Calculations on wurtzite CdSe (P63mc) (-2.25% uniaxial strain along [11-20], other dimensions held) with MACE-MPA-0 (machine-learned potential) yield an energy relative to the unstrained structure of 2.798 meV/atom and a σ (uniaxial, tension positive) of -1.329 GPa. Calculations on Ra<sub>2</sub>SrCaBr<sub>8</sub> (No. 12) with DFT (r2SCAN) (remark: doubtful) yield a reciprocal of the direction-averaged inverse hole effective mass of 1.162 m_e. With r2SCAN+SOC, we obtain for ScGaAl<sub>2</sub>N<sub>4</sub> (No. 25) a heat of formation of -1.37 eV/atom. Calculations on Ti<sub>2</sub>IClBr<sub>4</sub> (No. 6) with rVV10 yield a volume of 29.0 A^3/atom. With DFT (PBEsol), we obtain for HfZrInGa (P4mm) a bulk modulus B<sub>0</sub> of 112 GPa. Calculations on antifluorite sodium sulfide (No. 225) with DFT (LDA) (remark: without LO-TO splitting) yield a highest Γ-point phonon frequency of 221 cm-1. With hybrid DFT (HSE06), we obtain for Ga<sub>5</sub>AlP<sub>2</sub>As<sub>4</sub> (No. 146) (ε = +3.6% along [1-100], all other strain components zero) a calculated band gap of 1.27 eV. Calculations on CaInO<sub>2</sub>Cl (No. 12) with r2SCAN+D3(BJ)-ATM yield a volume of 17.9 A^3/atom. Calculations on Cs<sub>5</sub>AuS<sub>2</sub>Se (No. 123) with HLE16 (remark: doubtful) yield a reciprocal of the direction-averaged inverse hole effective mass of 8.313 m_e. Calculations on Ti4BC3 (Cm) with RPA@r2SCAN yield a heat of formation of -0.54 eV/atom. With MACE-MPA-0 (machine-learned potential), we obtain for SrCaS<sub>2</sub> (No. 166) a bulk modulus B<sub>0</sub> of 54 GPa. Calculations on CaHgSe<sub>2</sub> (No. 166) with DFT (PBEsol) (remark: doubtful: the cell is unstable against strain in DFT) yield an elastic stiffness coefficient c<sub>11</sub> of 83.63 GPa, an elastic stiffness coefficient c<sub>12</sub> of 54.68 GPa, an elastic stiffness coefficient c<sub>13</sub> of 43.50 GPa, an elastic stiffness coefficient c<sub>33</sub> of 79.53 GPa, an elastic stiffness coefficient c<sub>44</sub> of -2.41 GPa and a Hill shear modulus of 21.62 GPa. Calculations on IrNiCuAl<sub>3</sub> (No. 99) with HSE12 (remark: without LO-TO splitting) yield a highest Γ-point phonon frequency of 420 cm-1. With DFT (PBEsol), we obtain for Be<sub>2</sub>STe (No. 122) a heat of formation of -0.67 eV/atom. Calculations on Sc4InC2S (P-6m2) with DFT (LDA) yield a density of states N(E) averaged over approximately E<sub>F</sub> ± 0.2 eV of 0.372 states/eV per atom. Calculations on Ca<sub>4</sub>HfGe<sub>3</sub>O<sub>12</sub> (No. 2) with MACE-MPA-0 (machine-learned potential) yield a volume of 11.3 A^3/atom. Calculations on BaSrCa<sub>2</sub>P<sub>2</sub>O (No. 107) (-0.5% strain applied along the [001] axis) with hybrid DFT (HSE06) yield an average lateral strain of 0.089 %. Experimentally, NbRh (P4/mmm) has a volume of 15.38 Å³/atom (diffraction). With hybrid DFT (HSE06), we obtain for NbRh (P4/mmm) a volume of 15.4 A^3/atom. With DFT (LDA), we obtain for SrAlSi<sub>2</sub> (No. 164) (same cell size and shape as LaAlSi<sub>2</sub>) (remark: doubtful) a density of states N(E) averaged over approximately E<sub>F</sub> ± 0.2 eV of 0.260 states/eV per atom. Calculations on Pb<sub>2</sub>HgSeTe<sub>2</sub> (No. 1) with hybrid DFT (HSE06) yield a crystal density of 7.970 g/cm^3, an average nearest-neighbor distance ⟨d<sub>NN</sub>⟩ of 2.844 Å, a cell parameter a of 4.482 Å, a cell length b of 6.689 Å, a c-axis length of 7.465 Å and an average of the 4 shortest interatomic distances from the Pb site of 3.101 Å. Calculations on TiNbAu (No. 129) with DFT (PBEsol) (remark: without LO-TO splitting) yield a highest Γ-point phonon frequency of 252 cm-1. Experimentally, Nb2O5 (C2/m) has a highest zone-centre phonon of 995 cm⁻¹ (N, 298 K). With DFT (r2SCAN), we obtain for R-niobium pentoxide (remark: without LO-TO splitting) a highest Γ-point phonon frequency of 826 cm-1. Calculations on MgHgS<sub>2</sub> (No. 141) with PET-OMAD-S (machine-learned potential) yield a volume of 19.1 A^3/atom. With DFT (r2SCAN), we obtain for Ta<sub>5</sub>Mo<sub>2</sub> (No. 139) a density of states N(E) averaged over approximately E<sub>F</sub> ± 0.2 eV of 0.978 states/eV per atom.